{"formula": "Li4Mn3NiO8", "sg": "C2/m", "xc": "PBE+U", "E_f [eV atom⁻¹]": -2.0}
{"formula": "Al2TeSe", "sg": "R3m", "xc": "PET-OMAD-S+D3(BJ) (machine-learned potential)", "lowest ω_opt(Γ) (< 0 if imaginary) [cm^-1]": 21.59}
{"formula": "TiO2", "sg": "P3121", "xc": "PBEsol0", "computed bandgap [eV]": 5.8, "expt.": "TiO2 (phase not stated): band gap = 3.2 eV (pure)"}
{"formula": "antiperovskite Y3InC", "case": "-2.4% biaxial strain parallel to (110)", "xc": "DFT (PBEsol)", "average volume per atom [Å3/atom]": 22}
{"formula": "Ce2SnSiO8", "sg": "I-4m2", "xc": "DFT (PBE)", "length of lattice vector a [Å]": 7.177, "unit cell dimension c [Å]": 6.654, "D_calc [g/cm^3]": 5.377, "mean NN distance [Å]": 1.890, "minimum distance from Ce to its nearest neighbors [Å]": 2.224, "maximum distance from Ce to its first-shell neighbors [Å]": 2.395}
{"formula": "BaPbSn2O6", "sg": "Amm2", "xc": "MACE-MPA-0 (machine-learned potential)", "Voigt–Reuss–Hill shear modulus [GPa]": 67.25, "Hill-averaged Young's modulus [GPa]": 169.0}
{"formula": "ThCr2Si2-type PrCo2Si2", "sg": "I4/mmm", "xc": "PET-OMat-S (machine-learned potential)", "average volume per atom [Å3/atom]": 16}
{"formula": "SnGeSi2O8", "sg": "Pm", "case": "+0.75% biaxial strain parallel to (001)", "xc": "HSE06@PBE", "computed E_g (direct) [eV]": 4.138}
{"formula": "ordered In0.75Al0.25P", "sg": "P-43m", "case": "+2.4% biaxial strain parallel to (001)", "xc": "r2SCAN+D3(BJ)-ATM", "remark": "without LO-TO splitting", "ω_max(Γ) [cm^-1]": 389}
{"formula": "CaAgAs", "sg": "P63/mmc", "xc": "PBE+D3(BJ)", "elastic constant C44 [GPa]": 29.77, "Poisson's ratio (Hill)": 0.267, "isotropic aggregate V_P [km/s]": 4.295, "v_t (polycrystal) [km/s]": 2.422, "Debye temperature from elastic constants [K]": 287.5, "expt.": "CaAgAs (P-62m): Debye temperature = 278 K (single crystal, calorimetric, low-temperature Cp/T fit with T^3 and T^5 terms)"}
{"formula": "ordered Ge0.25Si0.75", "sg": "Fmm2", "case": "-1% biaxial strain parallel to (100)", "xc": "DFT (PBE)", "length of lattice vector a [Å]": 3.932, "cell length b [Å]": 9.437, "unit cell dimension c [Å]": 9.552, "D_calc [g/cm^3]": 2.940, "mean NN distance [Å]": 2.374, "minimum distance from Ge to its nearest neighbors [Å]": 2.401}
{"formula": "cooperite (platinum(II) sulfide)", "case": "under biaxial strain of +1.5% in the (100) plane, other dimensions fixed", "xc": "GFN1-xTB (tight binding)", "energy relative to the unstrained structure [meV/atom]": 8.479, "average in-plane stress (tensile positive) [GPa]": 4.660}
{"formula": "TaMoSe3Te", "case": "2D form", "xc": "r2SCAN meta-GGA", "remark": "doubtful", "E_vac − E_F [eV]": 5.5}
{"formula": "Co2Ni2SiGe3", "sg": "Pm", "case": "+0.8% biaxial strain parallel to (001)", "xc": "DFT-LDA", "average volume per atom [Å3/atom]": 12}
{"formula": "tetragonal perovskite potassium niobate", "case": "-2.4% biaxial strain parallel to (001)", "xc": "DFT (PBE)", "remark": "doubtful", "unit cell dimension c [Å]": 4.962, "expt.": "unstrained KNbO3 (tetragonal, P4mm): a = 3.997, c = 4.064 Å (phase above 224 C)"}
{"formula": "MoSiC2", "sg": "P3m1", "case": "+1.6% biaxial strain in the (0001) plane", "xc": "DFT (PBE)", "lowest ω_opt(Γ) (< 0 if imaginary) [cm^-1]": 161.6}
{"formula": "Ba4MgZnAs4", "sg": "I222", "xc": "PET-OMat-S (machine-learned potential)", "remark": "without LO-TO splitting", "ω_max(Γ) [cm^-1]": 263}
{"formula": "B2 nickel monoaluminide", "sg": "Pm-3m", "xc": "MEAM (force field)", "Voigt–Reuss–Hill shear modulus [GPa]": 72.36, "Hill-averaged Young's modulus [GPa]": 188.5, "energy per atom referenced to the CuPt-type structure [meV/atom]": -315.9, "Poisson's ratio (Hill)": 0.302, "isotropic aggregate V_P [km/s]": 6.537, "v_t (polycrystal) [km/s]": 3.480, "expt.": "shear modulus = 70 GPa (single crystal, aggregate average of measured single-crystal constants), Young's modulus = 188 GPa (polycrystal, 298 K), Poisson's ratio = 0.313 (polycrystal, 295 K)"}
{"formula": "MoW3S2Se6", "case": "sheet, +1% biaxial strain in its plane", "xc": "PW91", "remark": "doubtful", "CBM depth below vacuum [eV]": 4.0}
{"formula": "YGaN2", "sg": "R-3m", "case": "at the lattice parameters of YInN2", "xc": "DFT (PBEsol)", "lowest ω_opt(Γ) (< 0 if imaginary) [cm^-1]": -74.77}
{"formula": "ordered NiAl0.75In0.25", "sg": "Im-3m", "xc": "PET-OMat-S (machine-learned potential)", "lowest ω_opt(Γ) (< 0 if imaginary) [cm^-1]": 83.77}
{"formula": "BiSbSTe2", "sg": "R3m", "xc": "DFT-LDA", "remark": "doubtful: it includes the strain energy of another functional's geometry", "E_f [eV atom⁻¹]": -0.3}
{"formula": "copper aluminum oxide (CuAlO2)", "sg": "R3m", "xc": "r2SCAN meta-GGA", "computed bandgap [eV]": 0.0}
{"formula": "AuAg2Bi2", "sg": "Cmce", "case": "-1.2% biaxial strain parallel to (100)", "xc": "r2SCAN meta-GGA", "energy relative to the unstrained structure [meV/atom]": 2.534, "average in-plane stress (tensile positive) [GPa]": -1.644}
{"formula": "Mo3ReS8", "sg": "Pmm2", "case": "under biaxial strain of -4.5% in the (010) plane, other dimensions fixed", "xc": "DFT (PBE)", "remark": "doubtful: the average over energy may be far from the value at the Fermi level itself, and can even change the other way", "D(E) averaged from about 0.4 eV below to about 0.4 eV above E_F [states/eV per atom]": 0.215}
{"formula": "Mg3CdS3Se", "sg": "Amm2", "xc": "DFT (PBE)", "E_f [eV atom⁻¹]": -1.2}
{"formula": "lonsdaleite (C)", "sg": "P63/mmc", "case": "-4.5% biaxial strain in the (10-10) plane, other dimensions held", "xc": "non-SCC DFTB (tight binding)", "energy relative to the unstrained structure [meV/atom]": 112.4, "average in-plane stress (tensile positive) [GPa]": -78.55}
{"formula": "Ca3NF3", "sg": "Pm-3m", "xc": "PET-MAD-S 1.6 (machine-learned potential)", "incompressibility [GPa]": 82}
{"formula": "IrRu3Si4", "sg": "Pm", "xc": "PET-OMat-S (machine-learned potential)", "average volume per atom [Å3/atom]": 14}
{"formula": "KAuH2O2", "sg": "Pm", "xc": "DFT (PBEsol)", "remark": "doubtful", "length of lattice vector a [Å]": 3.053}
{"formula": "Li2InSn", "sg": "Fm-3m", "xc": "AM05", "D(E) averaged from about 0.2 eV below to about 0.2 eV above E_F [states/eV per atom]": 0.298}
{"formula": "KMo2AgC2", "sg": "P-6m2", "case": "-1.5% uniaxial strain along [0001]", "xc": "DFT (PBE)", "length of lattice vector a [Å]": 3.166, "unit cell dimension c [Å]": 10.80, "D_calc [g/cm^3]": 6.431, "mean NN distance [Å]": 2.315, "minimum distance from K to its nearest neighbors [Å]": 2.885, "maximum distance from K to its first-shell neighbors [Å]": 3.166}